Computed values

Q: What does PW91 give for WC-type MoP (remark: doubtful: it includes the strain energy of another functional's geometry)?
A: The E_form is -0.67 eV per atom.

Task: estimate the DFT-PBE result for a (010)-oriented PdPtSe4 surface [P21/c, monoclinic] (5.9 Å thick film).
Answer: computed smallest valence-to-conduction band gap at the same k-point 1.028 eV

Task: estimate the DFT-PBE result for a (11-20)-oriented Cd3SSeTe surface [P3m1, trigonal] (4.4 Å thick film).
Answer: mean NN distance 2.580 Å, slab thickness d between the centres of the outermost atoms 3.139 Å and min. internuclear distance 2.484 Å

Q: What does DFT-PBEsol give for Bi2Sb2SeTe5 [Cm, monoclinic]?
A: The a-axis lattice constant is 20.03 Å, the unit-cell parameter b is 4.286 Å, the c-axis lattice parameter is 7.433 Å, the calculated density is 7.235 g/cm³, the mean NN distance is 2.978 Å and the β angle of the conventional unit cell is 97.34 deg.

Q: What does HSE06@PBE give for a freestanding sheet of 2H-WS2 (5 layers thick)?
A: The IP is 5.33 eV.
When WS2 (R3m) is measured, the ionisation energy is 5.74 eV (film, 1 layer).

Task: estimate the hybrid DFT (HSE06) result for InCu2ScO4 [P-3m1, trigonal] (-1% biaxial strain in the (0001) plane).
Answer: computed largest energy gap near the Fermi level 2.030 eV and computed gap between the highest occupied and lowest unoccupied levels 2.030 eV

Task: estimate the DFT (r2SCAN) result for Sb8S6Te5Se [Pm, monoclinic] (remark: doubtful: it includes the strain energy of another functional's geometry).
Answer: E_form -0.20 eV per atom

Q: What does DFT-PBEsol give for neutral antisite W on the Si sublattice (site 3 of 4) in MoW3Si8 [P2/m, monoclinic] (24-atom cell, chemical potentials of the pure elements)?
A: The E_f is 4.01 eV.

Task: estimate the DFT-PBEsol result for BaSrHfZrO6 [Pmmm].
Answer: mean atomic volume 14.3 Å³ per atom

Task: estimate the rev-vdW-DF2 result for a sheet of α-GeSe [Pnma] (1 layer) (remark: doubtful).
Answer: energy of cleavage 0.46 J m-2

Q: What does PET-OMAD-S (machine-learned potential) give for SnGeSeTe [R3m, rhombohedral]?
A: The E_form is -0.26 eV per atom.

Task: estimate the DFT-PBEsol result for Al2InScN4 [Pm, monoclinic].
Answer: mean atomic volume 12.4 Å³ per atom

Task: estimate the DFT (LDA) result for Ga at the Ge position (site 2 of 2) in a sheet of GeAsSe (1/8 substitution) (remark: doubtful: the moment doesn't fit the electron count, so bands are partly filled on this k-mesh).
Answer: total magnetization of the cell 0.848 μ_B and highest spin moment of any atom 0.045 μ_B

Task: estimate the DFT-PBEsol result for the (11-20) surface of LiGaGe [P63mc] (6.3 Å film).
Answer: vacuum work function 4.54 eV

Q: What does r²SCAN0 give for a neutral interstitial H atom in Al2ScN3 [P-3m1, trigonal] (36-atom simulation cell)?
A: The computed gap between the highest occupied and lowest unoccupied levels is 1.431 eV and the highest spin moment of any atom is 0.208 μ_B.

Q: What does DFT-PBE give for the (010) surface of Sb4SeTe5 [Cm] (6.3 Å film)?
A: The mean NN distance is 2.792 Å, the slab thickness d between the centres of the outermost atoms is 6.270 Å and the min. internuclear distance is 2.527 Å.

Q: What does DFT (LDA) give for Al3InO6 [R3, rhombohedral]?
A: The mean atomic volume is 9.3 Å³ per atom.

Q: What does MACE-MPA-0 (machine-learned potential) give for a (10-10)-oriented NiCo2Si6 surface [P-3m1, trigonal] (9.7 Å thick film)?
A: The surface energy per unit area is 1.64 J m-2.

Task: estimate the DFT-PBE result for the (100) surface of CoNi2Si6 [I4/mmm] (5.7 Å film).
Answer: surface energy per unit area 1.48 J m-2

Task: estimate the PBEsol+D3(BJ) result for GePbN2O [Cm, monoclinic] (remark: doubtful: it relaxed to a cell whose proportions differ from the given one's by over 8%).
Answer: mean atomic volume 15.4 Å³ per atom

Task: estimate the DFT (r2SCAN) result for a neutral Pt monovacancy in B20 AlPt [P213, cubic] (32-atom simulation cell) (remark: doubtful).
Answer: electronic DOS in a window of about ±0.4 eV centered on the Fermi energy 0.187 states/eV per atom

Task: estimate the r²SCAN+rVV10 result for a neutral In-on-Al antisite in CdInAlO4 [R3m] (28-atom cell, from the pure elements) (remark: doubtful: it includes the strain energy of another functional's geometry).
Answer: E_f 3.76 eV

Q: What does PBE+D3(BJ) give for SnZrSe4 [P2/m, monoclinic]?
A: The a-axis lattice constant is 5.963 Å, the unit-cell parameter b is 3.767 Å, the c-axis lattice parameter is 6.692 Å, the calculated density is 5.812 g/cm³, the mean NN distance is 2.694 Å and the β angle of the conventional unit cell is 92.21 deg.

Task: estimate the DFT (r2SCAN) result for Pb6SeS2Te3 [Cm, monoclinic].
Answer: average distance from Se to its 6 nearest neighbors 3.087 Å and average distance from S to its 6 nearest neighbors 3.078 Å

Task: estimate the DFT-PBEsol result for Re3MoS4Te4 [R3m, rhombohedral] (remark: doubtful).
Answer: electronic DOS in a window of about ±0.4 eV centered on the Fermi energy 0.251 states/eV per atom

Q: What does DFT (LDA) give for the (100) surface of α-cristobalite SiO2 [P41212] (7.4 Å film)?
A: The electron affinity χ is 2.63 eV.
Experiment gives SiO2 (amorphous) an electron affinity of 0.9 eV (300 K, approximate).

Q: What does DFT-PBEsol give for AlAuSb4O12 [P2/m, monoclinic]?
A: The electronic DOS in a window of about ±0.4 eV centered on the Fermi energy is 0.098 states/eV per atom.

Task: estimate the MACE-MPA-0+D3(BJ) (machine-learned potential) result for a neutral Se monovacancy (site 2 of 2) in Mo2SSe2Te [P3m1, trigonal] (24-atom cell, chemical potentials of the pure elements).
Answer: E_f 2.99 eV

Task: estimate the HSE06+D3(BJ) result for Al substituting for Zn in wurtzite ZnS [P63mc] (1 in 18).
Answer: computed largest energy gap near the Fermi level 3.112 eV, computed gap between the highest occupied and lowest unoccupied levels 0.000 eV, total magnetization of the cell 0.999 μ_B and highest spin moment of any atom 0.021 μ_B
As measured, undoped ZnS (2H, P63mc) has a band gap of 3.91 eV (2 K, gap at Gamma).

Q: What does DFT-PBEsol give for a (010)-oriented NbTiO4 surface [Cmmm, orthorhombic] (6.8 Å thick film)?
A: The surface energy per unit area is 0.64 J m-2.

Task: estimate the B3PW91 result for Pb2SeS [P4/mmm, tetragonal].
Answer: computed bandgap energy 1.24 eV
In experiments on PbS0.5Se0.5 (alloy, Fm-3m), the band gap is 0.33 eV (300 K).

Task: estimate the PET-OMAD-S+D3(BJ) (machine-learned potential) result for a sheet of WSeTe [P63mc] (3 layers).
Answer: energy of cleavage 1.07 J m-2